Simulation summary

compound	symmetry	system	method	remark	highest-frequency Γ mode without LO–TO splitting [cm-1]	measured
Ge3SeTe2	P3m1, trigonal	+2.4% (0001) biaxial strain, out-of-plane dimension fixed	PET-OMat-S (machine-learned potential)	without LO-TO splitting	173	-
In5P2As3	Cm	at 6 GPa	PBEsol	without LO-TO splitting	351	-
Bi3Sr6IBr2	C2/m, monoclinic	-	PBEsol	without LO-TO splitting	133	-
Li7O2I3	I4/mmm, tetragonal	fixed Li7O2Br3 cell	PET-OMat-S (machine-learned potential)	without LO-TO splitting	617	-
TiO2-II	Pbcn	+3.6% shear strain between [001] and [100]	PBEsol	without LO-TO splitting	806	unstrained TiO2 (rutile, P42/mnm): highest zone-centre phonon 826 cm⁻¹ (Raman)
Pd3Zn	Pm-3m	-	LDA	without LO-TO splitting	237	-
ordered Mo0.5W1.5Ta	P-3m1, trigonal	-	PBEsol	without LO-TO splitting	237	-
Al2Co	Cmcm, orthorhombic	-	PBEsol	without LO-TO splitting	460	-
Cd3CaO4	Pmmm, orthorhombic	-	PBEsol	without LO-TO splitting	432	-
Ar	Pm-3n, cubic	-	vdW-DF2	doubtful: the pseudopotential, basis or grid may have caused an error; without LO-TO splitting	112	-
ZnBaSiGe2	I4mm, tetragonal	-	PBEsol	without LO-TO splitting	300	-
CoNiCu2	P4/mmm, tetragonal	-	EAM (force field)	without LO-TO splitting	302	-